Computed values

| compound | space group | case | theory | remark | result | experiment |
|---|---|---|---|---|---|---|
| CoRh2O4 | Fd-3m | - | r2SCAN+U | - | one-dimensional r.m.s. amplitude of vibration of cobalt atoms at 298 K 0.070 angstrom; one-dimensional r.m.s. amplitude of vibration of rhodium atoms at 298 K 0.053 angstrom; one-dimensional r.m.s. amplitude of vibration of oxygen atoms at 298 K 0.068 angstrom | - |
| KNaMnO2 | Cccm | at 300 K | r2SCAN+U | - | size of cubic forces relative to harmonic forces in per cent for classical thermal motion 24; percentage of the inverse lifetime of heat-carrying phonons due to four-phonon collisions 26; Wigner coherence term as a percentage of total κL 31 | - |
| hexagonal F6Hg4O | P6_3mc | - | r2SCAN | - | ion-clamped dielectric constant 4.33; ionic part of the relative permittivity 11.7; refractive index n 2.08; birefringence Δn 0.077; optical reflectivity at photon energies below Eg 0.123; high-frequency polarizability α∞ 19.8 Å³ per formula unit | - |
| monoclinic C3GaNSi3 | Pm | - | r2SCAN | signs depend on the cell's orientation | piezoelectric modulus e31 -0.06 C m⁻²; piezoelectric modulus e32 0.05 C m⁻²; piezoelectric modulus e33 -0.24 C m⁻²; piezoelectric modulus e35 -0.11 C m⁻² | - |
| tetragonal CoCrO6Sb | P4_2nm | at a temperature of 600 K | r2SCAN+U | - | 50% thermal conductivity accumulation frequency 100 cm^-1; 90% thermal conductivity accumulation frequency 277 cm^-1 | - |
| AuS | C2/m | holes | r2SCAN with spin–orbit coupling | The undoped crystal's own electrons and holes change the coefficient by 10 μV/K or more up to 10¹⁸ per cm³ at 600 K and up to 10¹⁹ at 900 K, and the second set's often at heavier doping and lower temperature too. Those values, of which some even have their sign reversed, hang on the gap, and on giving electrons and holes the same relaxation time. r2SCAN usually makes a gap too narrow. HSE06 gives these bands a gap of 1.00 eV | Seebeck coefficient (1e+18 cm⁻³ doping, 300 K) 559 uV/K; Seebeck coefficient (1e+19 cm⁻³ doping, 300 K) 363 uV/K; Seebeck coefficient (1e+20 cm⁻³ doping, 300 K) 179 uV/K; Seebeck coefficient (1e+21 cm⁻³ doping, 300 K) 55 uV/K | - |
| orthorhombic F5OTi2 | Imm2 | - | r2SCAN+U | - | enthalpy of formation -3.57 eV atom⁻¹ | - |
| monoclinic AgP2 | P2_1/c | at a temperature of 300 K | r2SCAN | - | frequency below which phonons contribute 50% of κL in 100 nm grains 43 cm^-1; frequency below which phonons contribute 90% of κL in 100 nm grains 254 cm^-1 | - |
| Cu3GaAl2Se6 | C2 | - | r2SCAN | signs depend on the cell's orientation | Pockels coefficient r41 0.17 pm/V; Pockels coefficient r22 0.12 pm/V | - |
| tetragonal Ag2Bi2O2SSe | P4mm | - | HSE06 | - | ion-clamped dielectric constant 9.55; refractive index n 3.09; birefringence Δn 0.154; optical reflectivity at photon energies below Eg 0.261; high-frequency polarizability α∞ 26.1 Å³ per formula unit | - |
| CuSbS2 | Pnma | - | r2SCAN+rVV10 | has imaginary modes; without LO-TO splitting | top zone-centre optical mode 341 cm^-1 | CuSbS2 (orthorhombic chalcostibite, Pnma): highest zone-centre phonon = 332 cm⁻¹ (film, Raman spectroscopy) |
| hexagonal Ba3MoO9Rh2 | P6_3/mmc | at a temperature of 600 K | r2SCAN | - | median phonon MFP for thermal transport 12 nm; median group velocity vg of the heat carriers 2.6 km/s; thermal-conductivity-weighted median phonon lifetime 4.5 ps | - |
| tetragonal AuCu2PSe4 | I-42m | - | r2SCAN | has imaginary modes; may be too low, without LO-TO splitting | highest phonon frequency ω_max 365 cm^-1 | - |
| hexagonal B2MgNi3 | P6_422 | n-type carriers | r2SCAN with spin–orbit coupling | The undoped crystal's own electrons and holes change the coefficient by 10 μV/K or more up to 10²¹ per cm³ at 300 K, up to 10²¹ at 600 K and up to 10²¹ at 900 K, and the second set's often at heavier doping and lower temperature too. Those values, of which some even have their sign reversed, hang on the overlap, and on giving electrons and holes the same relaxation time. r2SCAN can close a real gap | maximum S²σ/τ at room temperature 0.0090 ×10¹⁰ W/(m K² s) | - |
| CsCl-type BaTe | - | n-type carriers | r2SCAN with spin–orbit coupling | The undoped crystal's own electrons and holes change the coefficient by 10 μV/K or more up to 10¹⁸ per cm³ at 900 K, and the second set's often at heavier doping and lower temperature too. Those values hang on the gap, and on giving electrons and holes the same relaxation time. r2SCAN usually makes a gap too narrow. HSE06 gives these bands a gap of 1.42 eV | Seebeck coefficient (1e+18 cm⁻³ doping, 600 K) -547 uV/K; Seebeck coefficient (1e+19 cm⁻³ doping, 600 K) -350 uV/K; Seebeck coefficient (1e+20 cm⁻³ doping, 600 K) -168 uV/K; Seebeck coefficient (1e+21 cm⁻³ doping, 600 K) -68 uV/K | - |
| orthorhombic CrS3Y | Pnma | - | r2SCAN | - | average Y vibrational frequency ωav 138 cm^-1; average Cr vibrational frequency ωav 217 cm^-1; average S vibrational frequency ωav 248 cm^-1 | - |